Simulation summary

Within r²SCAN, MoNb₁₂O₃₃ (P1) is found to have a largest longitudinal piezoelectric stress constant of 0.09 C m⁻², a max. longitudinal piezo coefficient d of 0.7 pC/N, a max. shear d coefficient of 1.5 pC/N, an absolute value of the hydrostatic piezoelectric charge coefficient of 0.1 pC/N, a highest longitudinal piezoelectric coefficient g of 1.9 mV m/N and a (k_t²)_max of 0.0 %.
Mn₅O₈ (C2/m) was studied in r2SCAN+U and HSE06, where its high-frequency dielectric constant ε_∞ equals 5.95, its ε_ionic equals 7.93, its refractive index equals 2.44, its optical anisotropy Δn equals 0.364, its reflectivity below the band gap equals 0.175 and its electronic polarisability equals 20.3 Å³ per formula unit.
Within HSE, Li₂O₂ (C2/m) is found to have a high-frequency dielectric constant ε_∞ of 2.54, a refractive index of 1.59, an optical anisotropy Δn of 0.257, a reflectivity below the band gap of 0.052 and an electronic polarisability of 2.84 Å³ per formula unit.
Within r²SCAN, 2H-CSi (P6₃mc) is found to have a Si–C nearest-neighbor distance of 1.88 Å.
Within HSE06 + spin-orbit coupling, electrons in S₃SnSr₂ (Immm) is found to have a (S²σ/τ)_max at room temperature subject to abs(S) ≥ 100 μV/K of 26 ×10¹⁰ W/(m K² s).
alpha-O₂Pb was studied in r²SCAN (remark: without LO-TO splitting), where its top zone-centre optical mode equals 623 1/cm. Experiment gives O2Pb (P42/mnm) a highest zone-centre phonon of 653 cm⁻¹ (Raman).
apatite-type O₂₄P₆SSr₁₀ was studied in r²SCAN, where its vibrational contribution to the free energy at 50 K equals 77 meV atom⁻¹, its vibrational contribution to the free energy at 100 K equals 74 meV atom⁻¹, its vibrational contribution to the free energy at 200 K equals 63 meV atom⁻¹, its vibrational contribution to the free energy at 298 K equals 44 meV atom⁻¹, its vibrational contribution to the free energy at 600 K equals -47 meV atom⁻¹ and its vibrational contribution to the free energy at 1000 K equals -220 meV atom⁻¹.
NiGaCr4S8 (F-43m) (at 300 K) was studied in r²SCAN, where its 3rd-order/2nd-order force ratio in percent for thermal displacements with classical statistics equals 17, its four-phonon percentage of the total scattering rate of heat-carrying phonons equals 6 and its percent of lattice heat conduction due to interband phonon tunneling equals 1.
orthorhombic perovskite CaO₃Ru was studied in r²SCAN, where its calcium phonon band centre equals 211 1/cm, its ruthenium phonon band centre equals 240 1/cm and its oxygen phonon band centre equals 397 1/cm.
Within r2SCAN+U, Y2FeRuO7 (Imma) (at 300 K) is found to have a κ_lat of 3.0 W m⁻¹ K⁻¹, a k_L (no isotope scattering) of 3.0 W m⁻¹ K⁻¹, a phonon thermal conductivity for a grain size of 100 nm of 2.2 W m⁻¹ K⁻¹, a lattice thermal diffusivity of 1.1 mm²/s, a C_V of 2.74 MJ/(m³ K) and a heat-capacity-weighted mean anharmonic linewidth relative to frequency (%) of 4.9.
Holes in Ca2GaAlO5 (Ima2) was studied in r2SCAN + spin-orbit coupling, where its Seebeck coefficient at room temperature and a carrier concentration of 1e+18 cm⁻³ equals 593 uV/K, its Seebeck coefficient at room temperature and a carrier concentration of 1e+19 cm⁻³ equals 394 uV/K, its Seebeck coefficient at room temperature and a carrier concentration of 1e+20 cm⁻³ equals 197 uV/K and its Seebeck coefficient at room temperature and a carrier concentration of 1e+21 cm⁻³ equals 40 uV/K.
Within r2SCAN + spin-orbit coupling, electrons in MgO₅Sn₂ (Cmcm) is found to have a Seebeck coefficient at room temperature and a carrier concentration of 1e+18 cm⁻³ of -338 uV/K, a Seebeck coefficient at room temperature and a carrier concentration of 1e+19 cm⁻³ of -156 uV/K and a Seebeck coefficient at room temperature and a carrier concentration of 1e+20 cm⁻³ of -43 uV/K.
Electrons in P₃RbZn₄ (P4/mmm) was studied in HSE06 + spin-orbit coupling, where its Seebeck coefficient at 600 K and a carrier concentration of 1e+18 cm⁻³ equals -477 uV/K, its Seebeck coefficient at 600 K and a carrier concentration of 1e+19 cm⁻³ equals -279 uV/K and its Seebeck coefficient at 600 K and a carrier concentration of 1e+20 cm⁻³ equals -92 uV/K.
Within r2SCAN+U, SrCrF4 (I4/mcm) is found to have a total magnetic moment per atom of 0.67 μ_B/atom.
Within r²SCAN, the W 4f core level of triclinic CuO₄W (reference: tungsten, in space group 229) is found to have a binding energy relative to the valence band maximum of 33.25 eV, a core-level binding energy shift of 1.85 eV, a core-level binding energy shift due to initial-state effects of 0.66 eV and a final-state contribution to the core-level shift of 1.19 eV.
Within r2SCAN + spin-orbit coupling, SrYCuTe2Se (Cmcm) (remark: The undoped crystal's own electrons and holes change the coefficient by 10 μV/K or more up to 10¹⁸ per cm³ at 900 K, and the second set's often at heavier doping and lower temperature too. Those values hang on the gap, and on giving electrons and holes the same relaxation time. r2SCAN usually makes a gap too narrow. HSE06 gives these bands a gap of 1.10 eV) is found to have a carrier concentration n = p in the undoped material at 600 K of 2.2e+16 cm⁻³ and a carrier concentration n = p in the undoped material at 900 K of 5.2e+17 cm⁻³.
Within r2SCAN+rVV10, BiTeCl (P63mc) (remark: without LO-TO splitting) is found to have a top zone-centre optical mode of 196 1/cm.
AlNOZn (Pca2₁) was studied in r²SCAN, where its largest longitudinal piezoelectric stress constant equals 1.06 C m⁻², its max. longitudinal piezo coefficient d equals 5.2 pC/N, its max. shear d coefficient equals 7.7 pC/N, its absolute value of the hydrostatic piezoelectric charge coefficient equals 0.5 pC/N, its highest longitudinal piezoelectric coefficient g equals 53.2 mV m/N and its (k_t²)_max equals 3.9 %.
BKO₂ (R3̄c) was studied in r²SCAN, where its vibrational contribution to the free energy at 50 K equals 94 meV atom⁻¹, its vibrational contribution to the free energy at 100 K equals 92 meV atom⁻¹, its vibrational contribution to the free energy at 200 K equals 81 meV atom⁻¹, its vibrational contribution to the free energy at 298 K equals 63 meV atom⁻¹, its vibrational contribution to the free energy at 600 K equals -23 meV atom⁻¹ and its vibrational contribution to the free energy at 1000 K equals -187 meV atom⁻¹.
Within r2SCAN+U and HSE06, BaFe₂O₄ (Cmc2₁) is found to have a largest longitudinal piezoelectric stress constant of 0.67 C m⁻², a max. longitudinal piezo coefficient d of 8.6 pC/N, a max. shear d coefficient of 10.2 pC/N, an absolute value of the hydrostatic piezoelectric charge coefficient of 3.6 pC/N, a highest longitudinal piezoelectric coefficient g of 80.9 mV m/N and a (k_t²)_max of 3.7 %.
Within r²SCAN, Ba₂Hf₇O₁₆ (R3̄) (temp. 300 K) is found to have a 3rd-order/2nd-order force ratio in percent for thermal displacements with classical statistics of 13, a four-phonon percentage of the total scattering rate of heat-carrying phonons of 7 and a percent of lattice heat conduction due to interband phonon tunneling of 14.
Within r2SCAN + spin-orbit coupling, holes in In₂Mg₃S₆ (R3) is found to have a Seebeck coefficient at 600 K and a carrier concentration of 1e+18 cm⁻³ of 703 uV/K, a Seebeck coefficient at 600 K and a carrier concentration of 1e+19 cm⁻³ of 505 uV/K, a Seebeck coefficient at 600 K and a carrier concentration of 1e+20 cm⁻³ of 308 uV/K and a Seebeck coefficient at 600 K and a carrier concentration of 1e+21 cm⁻³ of 122 uV/K.
Within r²SCAN, SeZn (R3m) is found to have an average volume per atom of 22.7 Å3/atom. Experiment gives SeZn (F-43m) a volume of 22.55 Å³/atom (diffraction).
Within r2SCAN + spin-orbit coupling, electrons in O₉P₂Th₂ (Cmce) (remark: The electrons are so heavy that they may hop rather than move in bands, which the calculation assumes) is found to have a Seebeck coefficient at 900 K and a carrier concentration of 1e+18 cm⁻³ of -852 uV/K, a Seebeck coefficient at 900 K and a carrier concentration of 1e+19 cm⁻³ of -653 uV/K, a Seebeck coefficient at 900 K and a carrier concentration of 1e+20 cm⁻³ of -455 uV/K and a Seebeck coefficient at 900 K and a carrier concentration of 1e+21 cm⁻³ of -257 uV/K.